First-principles data

Q: What does PBE+D3(BJ) give for the (010) surface of CdHgZnS3 (space group Imm2) (5.9 Å film)?
A: The calculated smallest direct gap is 1.491 eV.

In experiments on Cd0.5Zn0.5S0.5Se0.5 (wurtzite, P63mc), the band gap is 2.43 eV (film, 300 K, optical transmission).
Q: What does HSE06@PBE give for a (0 1 0)-oriented ordered Cd0.5Zn0.5S0.5Se0.5 surface (space group Pmc2_1, #26) (film thickness 14.1 Å)?
A: The calculated smallest direct gap is 2.266 eV.

As measured, In0.5Al0.5P (zincblende random alloy, F-43m) has a smallest direct gap of 2.6 eV (film, low-temperature optical absorption).
Q: What does PBE0@PBE give for the (11-20) surface of CuPt-ordered InAlP2 (space group R3m) (4.0 Å film)?
A: The calculated smallest direct gap is 3.598 eV.

Task: estimate the PBE0+D4 result for a (1 0 0)-oriented Mg3Zn2HgO6 surface (space group C2, #5) (film thickness 4.9 Å).
Answer: calculated smallest direct gap 3.808 eV

When bulk GeSe (Pnma) is measured, the smallest direct gap is 1.15 eV (single crystal, room-temperature absorption).
Task: estimate the LDA result for the (11-20) surface of rhombohedral GeSe (space group R3m) (9.8 Å film).
Answer: calculated smallest direct gap 0.812 eV

Q: What does HSE06 give for the (11-20) surface of Ca2NH (space group P-3m1) (3.5 Å film)?
A: The calculated smallest direct gap is 0.769 eV.

Task: estimate the HSE06 result for a (1 1 0)-oriented ordered K0.5Rb0.5Au surface (space group Fm-3m, #225) (film thickness 5.8 Å).
Answer: calculated smallest direct gap 1.382 eV

Measurements on bulk CaZn2Sb2 (P-3m1) find a band gap of 0.26 eV (polycrystal, thermal gap from the Seebeck maximum).
Task: estimate the PBE result for the (11-20) surface of CaZn2Sb2 (space group P-3m1) (4.5 Å film).
Answer: calculated smallest direct gap 1.519 eV

Q: What does PBE0@PBE give for a nanosheet of In6Se5S (space group Cm, #8) (1 monolayer)?
A: The calculated smallest direct gap is 3.132 eV.

Experiment gives bulk LiBO2 (P21/c) an optical gap of 7.56 eV (vacuum-UV transmission cutoff).
Task: estimate the HSE06@PBE result for a (1 1 0)-oriented γ-LiBO2 surface (film thickness 8.9 Å).
Answer: calculated smallest direct gap 7.359 eV

Q: What does HSE06@PBE give for SrCaF4 (space group R-3m)?
A: The calculated smallest direct gap is 9.345 eV.

Q: What does HSE06@PBE give for a (0 1 0)-oriented ordered Ge0.5Si0.5O2 surface (space group Pc, #7) (film thickness 21.2 Å)?
A: The calculated smallest direct gap is 4.902 eV.